Q: What does DFT (PBEsol) give for Ga4BAs5 (I-4m2) (+2% uniaxial strain along [100])?
A: The E_strain is 3.135 meV per atom and the tension-positive uniaxial stress is 2.400 GPa.

Task: estimate the r2SCAN+rVV10 result for orthorhombic WNiB (Cmcm).
Answer: E_f -0.28 eV/atom

Task: estimate the r2SCAN+SOC result for orthorhombic W3NbC4 (Amm2).
Answer: electronic density of states near the Fermi level (within about 0.2 eV) 0.375 states/eV per atom

Task: estimate the r2SCAN meta-GGA result for LiN3 (R-3m).
Answer: effective mass of electrons 1.60 m_0

Q: What does DFT (PBEsol) give for trigonal Pt2Zn2Ga (P-3m1)?
A: The V/N is 16.0 Å3/atom.

Q: What does PBEsol+DMFT give for hexagonal Rh (P6_3/mmc) ((0001) in-plane biaxial strain of +2%)?
A: The largest screened d-shell local moment in the paramagnetic phase is 0.161 Bohr magnetons, the largest equal-time local magnetic moment of any d shell is 1.337 Bohr magnetons and the quasiparticle mass renormalization is 1.251.

Task: estimate the DFT (PBEsol) result for tetragonal Y3Au2Si (P4/mmm) (constrained to the Y3Au2Ga lattice).
Answer: electronic density of states near the Fermi level (within about 0.2 eV) 0.723 states/eV per atom, direction-averaged ωp 4.074 eV, basal-plane Drude plasma energy ħω_p 4.332 eV, bare c-axis plasma frequency ωp,c 3.502 eV, orientation-averaged ρλ product 15.46 10⁻¹⁶ Ω m² and ρλ figure of merit for basal-plane transport 13.47 10⁻¹⁶ Ω m²

Q: What does PBEsol+D3(BJ)-ATM give for orthorhombic ordered Cd0.25Mg0.75S0.75Se0.25 (Pmm2)?
A: The calculated direct band gap is 2.414 eV.

Q: What does SCAN0 give for monoclinic Li2MgZrSe4 (P2/m)?
A: The calculated band gap Eg is 2.24 eV.

Q: What does r2SCAN meta-GGA give for CaYSeS (R3m)?
A: The electronic density of states near the Fermi level (within about 0.2 eV) is 0.349 states/eV per atom and the mean Fermi velocity ⟨vF⟩ is 6.269 10⁵ m/s.

Task: estimate the MS0 result for orthorhombic Fe2NiPd (Cmmm) (constrained to the Fe2PtPd lattice).
Answer: electronic density of states near the Fermi level (within about 0.2 eV) 0.718 states/eV per atom, mean Fermi velocity ⟨vF⟩ 4.190 10⁵ m/s, spin polarization near EF -59.58 % and largest local magnetic moment (spin contribution) 3.113 Bohr magnetons

Task: estimate the PET-MAD-S 1.6 (machine-learned potential) result for hexagonal LaAgSn (P6_3mc).
Answer: V/N 26.8 Å3/atom

Task: estimate the MS-B86bl result for tetragonal Ti3MoCo2 (P4/mmm).
Answer: V/N 13.9 Å3/atom

Q: What does HISS give for rhombohedral SbScO3 (R3m)?
A: The maximum zone-centre vibrational frequency of the computational cell is 767.7 cm⁻¹.

Q: What does GW (G0W0@r2SCAN) give for rhombohedral LaTeF (R-3m)?
A: The calculated band gap Eg is 1.78 eV.

Task: estimate the DFT (PBEsol) result for Ga2AlBN4 (P-42m).
Answer: static dielectric constant κ 10.4

Task: estimate the r2SCAN meta-GGA result for tetragonal ordered Ca0.8Sr0.2O (I4/m) (remark: doubtful).
Answer: effective mass of electrons 0.56 m_0

Q: What does GAM give for rhombohedral Ga5Al2P3Sb4 (R3m) (pressure: 1.5 GPa)?
A: The V/N is 25.8 Å3/atom.

Task: estimate the r2SCAN+rVV10 result for tetragonal TlF (P4/nmm) (pressure: 0.5 GPa).
Answer: V/N 20.0 Å3/atom
In the lab, TlF (P4/nmm) at ambient pressure shows a volume of 21.91 Å³/atom (diffraction).

Q: What does HSE06 hybrid DFT give for CdZnGe2Bi4 (I-4) (-4.5% biaxial strain in the (001) plane)?
A: The electronic density of states near the Fermi level (within about 0.2 eV) is 0.047 states/eV per atom, the E_strain is 25.04 meV per atom and the mean in-plane stress (negative in compression) is -2.813 GPa.

Q: What does rVV10 give for VMoSSe3 (P3m1) (on the lattice of TaMoSSe3)?
A: The electronic density of states near the Fermi level (within about 0.2 eV) is 0.196 states/eV per atom, the spin polarization near EF is -69.46 % and the largest local magnetic moment (spin contribution) is 0.957 Bohr magnetons.

Q: What does DFT (PBEsol) give for monoclinic Sr2CaSSe2 (C2/c) (remark: doubtful)?
A: The effective mass of electrons is 0.38 m_0.

Task: estimate the HSE06 hybrid DFT result for cubic AlSb (remark: without LO-TO splitting).
Answer: top zone-centre optical mode 320 cm⁻¹
As measured, it has a highest zone-centre phonon of 319 cm⁻¹ (infrared reststrahlen reflectivity).

Q: What does r2SCAN meta-GGA give for orthorhombic Ca2AgAu5Ga4 (Immm)?
A: The E_f is -0.46 eV/atom.

Task: estimate the DFT (PBEsol) result for tetragonal HfZr4Ag (P4/mmm).
Answer: elastic stiffness coefficient c33 141.7 GPa, elastic stiffness coefficient c44 57.29 GPa, direction-averaged ωp 3.616 eV, basal-plane Drude plasma energy ħω_p 3.970 eV, orientation-averaged ρλ product 12.54 10⁻¹⁶ Ω m² and ρλ figure of merit for basal-plane transport 10.24 10⁻¹⁶ Ω m²

Q: What does HSE06 hybrid DFT give for orthorhombic Cu2Ag (Cmcm)?
A: The electronic density of states near the Fermi level (within about 0.2 eV) is 0.244 states/eV per atom.

Task: estimate the DD-r2SCANH result for wurtzite CdSe (P6_3mc).
Answer: calculated band gap Eg 1.97 eV
Experiment gives it a band gap of 1.74 eV (hexagonal).

Q: What does OFR2 give for tetragonal WRh2Al (P4/mmm)?
A: The V/N is 13.8 Å3/atom.

Task: estimate the optB88-vdW result for tetragonal InBN2 (P-4m2).
Answer: effective mass of electrons 0.15 m_0

Q: What does r2SCAN meta-GGA give for K2AuAgS2 (C2/m)?
A: The calculated band gap Eg is 1.87 eV.

Task: estimate the r2SCAN meta-GGA result for tetragonal NbCu2Zn3 (P4/mmm).
Answer: mass per unit volume 8.490 g/cc, ⟨dNN⟩ 2.570 angstrom, unit-cell parameter a 2.853 angstrom, length of lattice vector c 9.997 angstrom and mean distance between the copper site and the 8 closest atoms 2.527 angstrom

Task: estimate the rVV10 result for rhombohedral PbIn2S2Te2 (R3m).
Answer: E_f -0.40 eV/atom